Cr1 O4 Pb1 (Cmmm, orthorhombic), +1% biaxial strain parallel to (001) / SevenNet-l3i5 (machine-learned potential) / volume 12.4 Å3/atom; vs expt.: unstrained Cr1 O4 Pb1 (P21/c): volume = 14.62 Å³/atom (diffraction)
Al2 Bi1 P1 (P3m1, trigonal) / r2SCAN meta-GGA / volume 26.0 Å3/atom
In1 K1 Te2 (I4/mcm, tetragonal) / r2SCAN meta-GGA / volume 35.2 Å3/atom; vs expt.: volume = 33.53 Å³/atom (diffraction)
C1 N1 Nb2 (Imma, orthorhombic), -1% uniaxial strain parallel to [100] / PET-OMat-S (machine-learned potential) / volume 11.2 Å3/atom
Ni2 Pd1 Pt1 (C2/m, monoclinic) / SevenNet-0 (machine-learned potential) / volume 13.5 Å3/atom
F1 Mg1 P1 Zn1 (P-6m2, hexagonal) / DFT (PBEsol) / volume 17.1 Å3/atom
TaNbSe8 (P422) / DFT (PBE) / volume 23.3 Å3/atom
rhombohedral Bi2Se3 (R-3m, rhombohedral) / PBE+D3(BJ) / volume 28.2 Å3/atom; vs expt.: volume = 28.38 Å³/atom (diffraction)